First-principles data

- Ru₂SrBaO₆ [Amm2], +0.5% biaxial strain in the (010) plane: rSCAN density of states within about 0.2 eV of the Fermi level 0.555 states/eV per atom
- AlCu₂Ru₂ [I4/mmm]: WC density of states within about 0.2 eV of the Fermi level 1.073 states/eV per atom
- Ti₂LaKO₆ [Pmm2]: PET-OMAD-S (machine-learned potential) volume 12.0 Å³/atom
- LuAlO₃ [C2/m]: HSE06@PBE computed smallest direct gap 4.725 eV
- AlPbZn [P4mm]: PBEsol (remark: doubtful) density of states within about 0.2 eV of the Fermi level 0.438 states/eV per atom, mean Fermi velocity 9.989 10⁵ m/s
- Mn₂SO₆ [P4₂/mnm]: PBE+U lattice constant a 4.650 Å, lattice constant c 8.318 Å
- BeNaCsF₄ [P6₃]: PBEsol formation energy -3.00 eV/atom
- Pt2Ni6GeSi7 [Pm], -2% biaxial strain in the (001) plane: r2SCAN volume 12.6 Å³/atom
- β-Cu₂P₂O₇, +0.5% biaxial strain in the (100) plane: CHGNet 0.3.0 (machine-learned potential) (remark: not the ground state) volume 11.8 Å³/atom; vs experiment: unstrained Cu2P2O7 (C2/m): volume = 10.91 Å³/atom (diffraction)
- WZ AlAs, on the lattice of GaAs: LDA shear modulus (Hill average) 39.70 GPa, Young's modulus (Hill average) 101.6 GPa, elastic constant C11 135.8 GPa, elastic constant C12 54.18 GPa, elastic constant C13 39.08 GPa; vs experiment: unstrained AlAs (F-43m): shear modulus = 44 GPa, Young's modulus = 116 GPa
- GaIn₃N₄ [Pm], +3% shear strain between [001] and [010]: MACE-MPA-0+D3(BJ) (machine-learned potential) energy relative to the unstrained cell 2.233 meV/atom, shear stress 1.630 GPa
- Pb₃S₂Te [I4/mmm], -1.5% uniaxial strain along [001]: r²SCAN+rVV10 volume 28.7 Å³/atom
- BaCdPF [P4/nmm]: PBEsol hole mass (harmonic mean over directions) 0.432 m_e
- FeAgS₂O₈ [C2/m]: r2SCAN net magnetic moment 0.00 μB/atom
- GaAuSTe [R3m]: PET-OMAD-S (machine-learned potential) lowest optical phonon at the zone centre (negative if imaginary) 29.64 cm⁻¹
- ZnMgO₂ [P3m1], +3% biaxial strain in the (0001) plane: SevenNet-l3i5 (machine-learned potential) volume 12.6 Å³/atom